DFT results

lanthanum aluminum nickel oxide La2AlNiO6 in P4/mmm
functional: MACE-MPA-0 (machine-learned potential)
remark: without LO-TO splitting
maximum zone-center phonon frequency (no LO-TO splitting): 591 cm⁻¹

hafnium zirconium titanium oxide HfZrTi2O8 in Cmm2
functional: DFT-PBEsol
remark: without LO-TO splitting
maximum zone-center phonon frequency (no LO-TO splitting): 788 cm⁻¹

W2GeSiO8 in P3m1
functional: MACE-MPA-0 (machine-learned potential)
remark: without LO-TO splitting
maximum zone-center phonon frequency (no LO-TO splitting): 1050 cm⁻¹

Ge2ZrSnO6 in Fm-3m
functional: DFT (LDA)
remark: without LO-TO splitting
maximum zone-center phonon frequency (no LO-TO splitting): 893 cm⁻¹

vacancy-ordered double perovskite Cs2PdCl6, lattice parameters set to Cs2PdBr6 values
functional: DFT (r2SCAN)
remark: without LO-TO splitting
maximum zone-center phonon frequency (no LO-TO splitting): 325 cm⁻¹
expt.: unstrained Cs2PdCl6 (Fm-3m): highest zone-centre phonon = 338 cm⁻¹ (powder, far-infrared ATR peak)

MgHg2S2Se in P3m1
functional: SevenNet-l3i5 (machine-learned potential)
remark: without LO-TO splitting
maximum zone-center phonon frequency (no LO-TO splitting): 287 cm⁻¹

HgZnGaSb2 in P2/m
functional: PET-OMAD-S (machine-learned potential)
remark: without LO-TO splitting
maximum zone-center phonon frequency (no LO-TO splitting): 191 cm⁻¹

indium scandium oxide InSc3O6 in Cm
functional: SevenNet-l3i5 (machine-learned potential)
remark: without LO-TO splitting
maximum zone-center phonon frequency (no LO-TO splitting): 637 cm⁻¹

hexagonal ZnS, uniaxially strained by +2.4% along [11-20], zero transverse strain
functional: Stillinger-Weber (force field)
remark: without LO-TO splitting
maximum zone-center phonon frequency (no LO-TO splitting): 463 cm⁻¹
expt.: unstrained ZnS (F-43m): highest zone-centre phonon = 276.9 cm⁻¹ (inelastic neutron scattering at room temperature)

GaAlAs2 in P3m1, -2.4% biaxial strain in the (0001) plane
functional: DFT-PBEsol
remark: without LO-TO splitting
maximum zone-center phonon frequency (no LO-TO splitting): 370 cm⁻¹

Mn-Fe-Co-Ni compound MnFeCo2Ni4 in Pmm2
functional: PET-OMat-S (machine-learned potential)
remark: without LO-TO splitting
maximum zone-center phonon frequency (no LO-TO splitting): 281 cm⁻¹

CuAlTi2O6 in R3, -1% uniaxial strain along [1-100]
functional: DFT-PBE
remark: without LO-TO splitting
maximum zone-center phonon frequency (no LO-TO splitting): 695 cm⁻¹

Ga2CS in R3m, uniaxially strained by +2% along [0001], zero transverse strain
functional: DFT-PBE
remark: without LO-TO splitting
maximum zone-center phonon frequency (no LO-TO splitting): 584 cm⁻¹

Cd3ZnS2Se2 in Cmm2
functional: DFT-PBEsol
remark: without LO-TO splitting
maximum zone-center phonon frequency (no LO-TO splitting): 279 cm⁻¹

iron bromide FeBr2 in P42/mnm
functional: DFT-PBE
remark: not the ground state; without LO-TO splitting
maximum zone-center phonon frequency (no LO-TO splitting): 184 cm⁻¹

CdZnSe2 in P3m1, at 4 GPa
functional: PW91
remark: without LO-TO splitting
maximum zone-center phonon frequency (no LO-TO splitting): 233 cm⁻¹